{"formula": "ZrTiPt10P2", "sg": "I4/mmm", "xc": "PET-MAD-S 1.6 (machine-learned potential)", "volume [Å³/atom]": 16}
{"formula": "C8H10N2", "sg": "P2_1/c", "case": "external pressure of 4 GPa", "xc": "HSE06+D3(BJ)", "volume [Å³/atom]": 7, "expt.": "C8H10N2 (P21/c) at ambient pressure: volume = 9.35 Å³/atom (295 K, diffraction)"}
{"formula": "Ti2P2O9", "sg": "P2_1/c", "case": "[010] axis strained uniaxially by +1.6%", "xc": "HSE06", "volume [Å³/atom]": 16, "expt.": "unstrained Ti2P2O9 (P-1): volume = 14.88 Å³/atom (diffraction)"}
{"formula": "MnCo2Cu4Pt", "sg": "Fmm2", "xc": "MACE-MPA-0 (machine-learned potential)", "volume [Å³/atom]": 13}
{"formula": "InAl3PBi3", "sg": "Pmm2", "xc": "PET-OMAD-S (machine-learned potential)", "volume [Å³/atom]": 30}
{"formula": "Sr2PtCd3Ga4", "sg": "P-4m2", "xc": "PET-OMat-S (machine-learned potential)", "volume [Å³/atom]": 24}
{"formula": "Co4P4Se3S", "sg": "R3", "xc": "SCAN", "volume [Å³/atom]": 14}
{"formula": "Sc2Cu2Ga", "sg": "P4/mbm", "xc": "PBEsol", "volume [Å³/atom]": 16}
{"formula": "TiMn2Fe5", "sg": "I4/mmm", "case": "-3% isotropic strain within the (001) plane", "xc": "r2SCAN", "remark": "doubtful", "volume [Å³/atom]": 13}
{"formula": "In2Al5As6P", "sg": "R3m", "xc": "PBEsol", "volume [Å³/atom]": 24}
{"formula": "Sr2Pt4AgSb3", "sg": "P-4m2", "case": "[001] axis strained uniaxially by -3%", "xc": "PBEsol", "volume [Å³/atom]": 22}
{"formula": "Mg2CdY3Cu3", "sg": "Amm2", "case": "-0.75% isotropic strain within the (001) plane", "xc": "r²SCAN+D3(BJ)-ATM", "volume [Å³/atom]": 21}
{"formula": "Ga2Sb4N3P3", "sg": "P3m1", "xc": "rVV10", "volume [Å³/atom]": 21}
{"formula": "Sn5Se3Te2", "sg": "R-3m", "xc": "PBEsol", "volume [Å³/atom]": 28}
{"formula": "YScAu2Si2", "sg": "P3m1", "xc": "rev-vdW-DF2", "volume [Å³/atom]": 19}
{"formula": "Ag4C4N4Te3S", "sg": "Pm", "xc": "MACE-MPA-0 (machine-learned potential)", "volume [Å³/atom]": 26}